Crystal  Symmetry  Case  Method  Remark  Result  measured
InPd2Zn  Fm-3m  -  r2SCAN  -  c44 57.05 GPa; Poisson's ratio (Hill) 0.422  -
Cu2Ge3  P63/mmc  -  PET-OMAD-S (machine-learned potential)  -  c44 26.20 GPa; Poisson's ratio (Hill) 0.361; longitudinal sound speed in the polycrystalline material 4.418 km s⁻¹; transverse wave speed cT in a polycrystalline solid 2.062 km s⁻¹; elastic Debye temperature θD 274.7 K  -
Mg3Hg3Se2Te4  P3m1  -  PBEsol  -  c44 11.39 GPa; Poisson's ratio (Hill) 0.358; longitudinal sound speed in the polycrystalline material 3.147 km s⁻¹; transverse wave speed cT in a polycrystalline solid 1.481 km s⁻¹; elastic Debye temperature θD 157.0 K  -
TiZr2Cu  P4mm  -  PET-MAD-S 1.6 (machine-learned potential)  -  c44 59.13 GPa; Poisson's ratio (Hill) 0.338; longitudinal sound speed in the polycrystalline material 4.686 km s⁻¹; transverse wave speed cT in a polycrystalline solid 2.317 km s⁻¹; elastic Debye temperature θD 291.5 K  -
Al2NiPt2Ru3  P4/mmm  -  PET-OMat-S (machine-learned potential)  -  c44 154.9 GPa; Poisson's ratio (Hill) 0.286; longitudinal sound speed in the polycrystalline material 5.467 km s⁻¹; transverse wave speed cT in a polycrystalline solid 2.994 km s⁻¹; elastic Debye temperature θD 414.8 K  -
Li2ZrBr6  P-31m  -  MACE-MPA-0+D3(BJ) (machine-learned potential)  -  c44 5.75 GPa; Poisson's ratio (Hill) 0.254  -
ZnMgGe  P63/mmc  -  r2SCAN  -  c44 9.75 GPa; Poisson's ratio (Hill) 0.338; longitudinal sound speed in the polycrystalline material 4.368 km s⁻¹; transverse wave speed cT in a polycrystalline solid 2.161 km s⁻¹; elastic Debye temperature θD 272.4 K  -
LiCo2Si  Fm-3m  -  BEEF-vdW  -  c44 128.2 GPa; Poisson's ratio (Hill) 0.224; longitudinal sound speed in the polycrystalline material 7.294 km s⁻¹; transverse wave speed cT in a polycrystalline solid 4.352 km s⁻¹; elastic Debye temperature θD 660.1 K  -
BeRbP  P63/mmc  -  MACE-MPA-0 (machine-learned potential)  -  c44 15.31 GPa; Poisson's ratio (Hill) 0.220; longitudinal sound speed in the polycrystalline material 5.271 km s⁻¹; transverse wave speed cT in a polycrystalline solid 3.159 km s⁻¹; elastic Debye temperature θD 367.9 K  -
La6IrO12  R-3  -  SevenNet-l3i5+D3(BJ) (machine-learned potential)  -  c44 43.92 GPa; Poisson's ratio (Hill) 0.334; longitudinal sound speed in the polycrystalline material 5.181 km s⁻¹; transverse wave speed cT in a polycrystalline solid 2.584 km s⁻¹; elastic Debye temperature θD 343.4 K  -
Ga2Cr5Ti  P-4m2  -  PET-OMat-S (machine-learned potential)  -  c44 77.88 GPa; Poisson's ratio (Hill) 0.261; longitudinal sound speed in the polycrystalline material 6.046 km s⁻¹; transverse wave speed cT in a polycrystalline solid 3.440 km s⁻¹; elastic Debye temperature θD 487.5 K  -
Al3GaTi2  R-3m  -  PET-MAD-S 1.6 (machine-learned potential)  -  c44 88.46 GPa; Poisson's ratio (Hill) 0.170; longitudinal sound speed in the polycrystalline material 7.218 km s⁻¹; transverse wave speed cT in a polycrystalline solid 4.554 km s⁻¹; elastic Debye temperature θD 597.9 K  -
NbHf3C2N2  R3m  -  PET-OMat-S (machine-learned potential)  -  c44 177.0 GPa; Poisson's ratio (Hill) 0.238; longitudinal sound speed in the polycrystalline material 6.200 km s⁻¹; transverse wave speed cT in a polycrystalline solid 3.634 km s⁻¹; elastic Debye temperature θD 525.3 K  -
Ni3MoSi5  P3m1  -  PET-OMat-S (machine-learned potential)  -  c44 53.51 GPa; Poisson's ratio (Hill) 0.358; longitudinal sound speed in the polycrystalline material 6.326 km s⁻¹; transverse wave speed cT in a polycrystalline solid 2.975 km s⁻¹; elastic Debye temperature θD 416.8 K  -
Ni12Fe3Mn  P4/mmm  -  PET-OMat-S (machine-learned potential)  -  c44 133.9 GPa; Poisson's ratio (Hill) 0.262; longitudinal sound speed in the polycrystalline material 5.801 km s⁻¹; transverse wave speed cT in a polycrystalline solid 3.295 km s⁻¹; elastic Debye temperature θD 489.1 K  -
AlGaIr4Ni2  P4/mmm  -  r2SCAN+rVV10  doubtful  c44 127.2 GPa; orbital magnetic moment of the most magnetic element 0.014 μ_B; Poisson's ratio (Hill) 0.347; longitudinal sound speed in the polycrystalline material 4.994 km s⁻¹; transverse wave speed cT in a polycrystalline solid 2.419 km s⁻¹; elastic Debye temperature θD 343.9 K  -
AlZnRh4Sc2  R-3m  with the lattice vectors of Sc2Rh4ZnSn  PET-OMat-S (machine-learned potential)  -  c44 58.87 GPa; Poisson's ratio (Hill) 0.293; longitudinal sound speed in the polycrystalline material 5.086 km s⁻¹; transverse wave speed cT in a polycrystalline solid 2.750 km s⁻¹; elastic Debye temperature θD 362.9 K  -
Al6PAs5  R3  -  GFN1-xTB (tight binding)  -  c44 24.13 GPa; Poisson's ratio (Hill) 0.308; Vickers hardness (empirical model) 4.492 GPa; longitudinal sound speed in the polycrystalline material 5.425 km s⁻¹; transverse wave speed cT in a polycrystalline solid 2.859 km s⁻¹; elastic Debye temperature θD 341.8 K  -
Zn2SSe  P3m1  -  Stillinger-Weber (force field)  -  c44 35.41 GPa; Poisson's ratio (Hill) 0.320; longitudinal sound speed in the polycrystalline material 5.255 km s⁻¹; transverse wave speed cT in a polycrystalline solid 2.706 km s⁻¹; elastic Debye temperature θD 324.9 K  -
HfTaAl  P63/mmc  on the lattice of HfZrAl  MACE-MPA-0 (machine-learned potential)  -  c44 30.20 GPa; Poisson's ratio (Hill) 0.320; longitudinal sound speed in the polycrystalline material 3.438 km s⁻¹; transverse wave speed cT in a polycrystalline solid 1.770 km s⁻¹; elastic Debye temperature θD 216.9 K  -
NiCo2Fe4Mn  I4/mmm  -  MACE-MPA-0 (machine-learned potential)  -  c44 136.3 GPa; Poisson's ratio (Hill) 0.318; longitudinal sound speed in the polycrystalline material 5.634 km s⁻¹; transverse wave speed cT in a polycrystalline solid 2.909 km s⁻¹; elastic Debye temperature θD 429.5 K  -
BiZrTi  P4/nmm  -  PET-OMat-S (machine-learned potential)  doubtful: the cell is unstable against strain in DFT  c44 11.28 GPa; Poisson's ratio (Hill) 0.384  -
TlPdSr  P-62m  -  HSE06  -  c44 30.58 GPa; Poisson's ratio (Hill) 0.312; longitudinal sound speed in the polycrystalline material 3.021 km s⁻¹; transverse wave speed cT in a polycrystalline solid 1.579 km s⁻¹; elastic Debye temperature θD 178.0 K  -
zinc-blende CdS  F-43m  -  PBEsol  -  c44 26.53 GPa; Poisson's ratio (Hill) 0.370; longitudinal sound speed in the polycrystalline material 4.203 km s⁻¹; transverse wave speed cT in a polycrystalline solid 1.911 km s⁻¹; elastic Debye temperature θD 219.9 K  CdS (P63mc): Poisson's ratio = 0.364 (isotropic average of measured elastic constants), transverse speed of sound = 1.79 km/s; CdS (hexagonal, point group 6mm, P63mc): longitudinal speed of sound = 4500 m/s (single crystal, extensional mode); CdS (wurtzite, P63mc): Debye temperature = 219 K (0 K)